Computed values

- ScCuSeS (Cm): PBEsol volume 18.7 Å³/atom
- La2Pd2Pt4Ga (C2): MACE-MPA-0 (machine-learned potential) volume 19.6 Å³/atom
- Hf2ZrPd4As4 (I-42m): MACE-MPA-0+D3(BJ) (machine-learned potential) volume 17.9 Å³/atom
- Ti2TaNb8 (C2/m): r2SCAN+D3(BJ)-ATM volume 17.7 Å³/atom
- B1 lanthanum monotelluride: PET-MAD-S 1.6 (machine-learned potential) volume 33.5 Å³/atom; vs measured: volume = 32.91 Å³/atom (diffraction)
- TaPd2 (Fmmm): PBEsol (remark: doubtful: it relaxed to a cell whose proportions differ from the given one's by over 8%) volume 15.5 Å³/atom; vs measured: TaPd2 (Immm): volume = 15.36 Å³/atom (diffraction)
- Ge2Si3 (C2/c): r²SCAN volume 21.1 Å³/atom
- PtZnAg7 (Imm2): r²SCAN volume 16.6 Å³/atom